{"formula": "SrFeCu9P4", "sg": "C2/m", "xc": "DFT (PBE)", "volume [Å³/atom]": 14.0}
{"formula": "CaCu5-type Co₅Y", "case": "(101̄0) biaxial strain, ε = -0.5%", "xc": "DFT (PBE)", "volume [Å³/atom]": 13.7, "measured": "unstrained Co5Y (P6/mmm): volume 14.06 Å³/atom (diffraction)"}
{"formula": "Pb₃MnSe₂Te₂", "sg": "Pm", "xc": "DFT (r2SCAN)", "remark": "not the ground state", "hole mass (harmonic mean over directions) [m_e]": 0.235, "largest spin moment on one atom [μB]": 4.383}
{"formula": "SnAgAl₃", "sg": "Cm", "case": "external pressure of 2.5 GPa", "xc": "DFT (PBEsol)", "longest distance from Al to its first shell of neighbours [Å]": 3.214, "change in volume [%]": -3.144}
{"formula": "SnSi₃C₄", "sg": "Amm2", "xc": "GFN1-xTB (tight binding)", "lowest optical phonon at the zone centre (negative if imaginary) [cm⁻¹]": 139.9}
{"formula": "hexagonal CrSi₂", "xc": "RPBE", "calculated smallest direct gap [eV]": 0.575, "measured": "smallest direct gap 0.67 eV (optical absorption)"}
{"formula": "W₄S₃Se₅", "sg": "P3m1", "xc": "r2SCAN+D3(BJ)", "volume [Å³/atom]": 19.5}
{"formula": "β-quartz SiO₂", "case": "(112̄0) biaxial strain, ε = +2%", "xc": "PBE+D3(BJ)", "mean electron mass [m_e]": 0.53, "measured": "SiO2 (amorphous): electron mass 0.5 m_e (film, tunnelling effective mass, thermally grown thin oxide, Fowler-Nordheim tunnelling)"}
{"formula": "antifluorite K₂Te", "case": "shear strain of +1.8% between the [001] and [110] directions", "xc": "DFT (PBE)", "mean distance to the nearest neighbour [Å]": 3.548, "shortest distance from K to its first shell of neighbours [Å]": 3.548, "longest distance from K to its first shell of neighbours [Å]": 3.586}
{"formula": "TiZrN", "sg": "Cmmm", "case": "+2% uniaxial deformation along [010], cell otherwise fixed", "xc": "DFT (PBE)", "mean distance to the nearest neighbour [Å]": 2.166, "shortest distance from N to its first shell of neighbours [Å]": 2.110, "longest distance from N to its first shell of neighbours [Å]": 2.289}
{"formula": "beta-CoAl", "xc": "optB86b-vdW", "calculated band gap [eV]": 0.00, "measured": "band gap 0 eV (metallic, no gap)"}
{"formula": "Ga₃P₂As", "sg": "P3m1", "xc": "DFT (PBE)", "bulk modulus [GPa]": 70}
{"formula": "B1 GaN", "case": "(001) biaxial strain, ε = -3%", "xc": "DFT (PBE)", "lowest optical phonon at the zone centre (negative if imaginary) [cm⁻¹]": -173.3}
{"formula": "MgAgAsS₃", "sg": "Cc", "xc": "MACE-MPA-0 (machine-learned potential)", "remark": "without LO-TO splitting", "top optical phonon [cm-1]": 360}
{"formula": "Al₂CoNi₂Pt", "sg": "P4mm", "xc": "PET-OMat-S (machine-learned potential)", "elastic constant C44 [GPa]": 124.5, "Poisson's ratio (Hill average)": 0.362, "longitudinal speed of sound in a polycrystal [km/s]": 5.039, "transverse speed of sound in a polycrystal [km/s]": 2.344, "elastic Debye temperature [K]": 339.6}
{"formula": "Ga₃InP₃As", "sg": "Cm", "xc": "GFN1-xTB (tight binding)", "volume [Å³/atom]": 23.3}
{"formula": "BiNbTe4", "sg": "P-6m2", "xc": "PBE+D3(BJ)", "volume [Å³/atom]": 27.8}
{"formula": "SnMgTe₂", "sg": "P4/mmm", "xc": "r2SCAN+rVV10", "elastic constant C44 [GPa]": 20.25, "Poisson's ratio (Hill average)": 0.246, "longitudinal speed of sound in a polycrystal [km/s]": 3.973, "transverse speed of sound in a polycrystal [km/s]": 2.307, "elastic Debye temperature [K]": 247.7}
{"formula": "MoWO₆", "sg": "Amm2", "case": "external pressure of 6 GPa", "xc": "vdW-DF2", "mean electron mass [m_e]": 0.42}
{"formula": "TiN", "sg": "Fm3̄m", "case": "using the HfN cell parameters", "xc": "DFT (PBEsol)", "elastic constant C44 [GPa]": 135.3, "Poisson's ratio (Hill average)": 0.145, "longitudinal speed of sound in a polycrystal [km/s]": 7.522, "transverse speed of sound in a polycrystal [km/s]": 4.846, "elastic Debye temperature [K]": 705.5, "measured": "unstrained TiN (B1, Fm-3m): Debye temperature 636 K (calorimetric, computed per mole of metal atoms only, low-temperature specific heat); unstrained TiN (Fm-3m): Poisson's ratio 0.25, longitudinal speed of sound 9.4 km/s (Brillouin scattering), transverse speed of sound 5.72 km/s (Brillouin scattering); unstrained TiN (cubic, Fm-3m): C44 163 GPa"}
{"formula": "Ga₄TeSe₃", "sg": "P3m1", "case": "-1.5% uniaxial deformation along [11̄00]", "xc": "PBE+D4", "mean electron mass [m_e]": 0.09}
{"formula": "NiBe", "sg": "Pm-3m", "xc": "DFT (PBE)", "volume [Å³/atom]": 8.9}
{"formula": "wurtzite CdSe", "sg": "P63mc", "case": "+1.5% uniaxial strain along [0001]", "xc": "PBE+D3", "remark": "without LO-TO splitting", "top optical phonon [cm-1]": 182}
{"formula": "YRb₂Te₂F", "sg": "Cmmm", "xc": "MS2", "hole mass (harmonic mean over directions) [m_e]": 0.545}
{"formula": "In₂TeSe", "case": "2D sheet, under an in-plane biaxial strain of +1%", "xc": "hybrid DFT (HSE06)", "electron affinity [eV]": 3.60}
{"formula": "hcp Y", "sg": "P63/mmc", "xc": "DFT (r2SCAN)", "remark": "without LO-TO splitting", "top optical phonon [cm-1]": 159}
{"formula": "α-MgLiP", "xc": "revPBE", "mean electron mass [m_e]": 0.32}
{"formula": "LiAuO", "sg": "I4/mmm", "xc": "r2SCAN+D3(BJ)-ATM", "elastic Debye temperature [K]": 240.0}
{"formula": "Nb₄BPTe₂", "sg": "P3̄m1", "xc": "DFT (PBE)", "density of states within about 0.2 eV of the Fermi level [states/eV per atom]": 0.577}
{"formula": "Sn₂Au₂Nd", "sg": "I4/mmm", "xc": "MACE-MPA-0 (machine-learned potential)", "lowest optical phonon at the zone centre (negative if imaginary) [cm⁻¹]": -43.58}
{"formula": "GeSiO₄", "sg": "Cc", "case": "+2% biaxial strain in (100), no Poisson relaxation", "xc": "DFT (r2SCAN)", "mean electron mass [m_e]": 0.52}
{"formula": "BiIn₃", "sg": "Fm3̄m", "xc": "DFT (PBE)", "remark": "doubtful", "mean Fermi velocity [10⁵ m/s]": 9.825}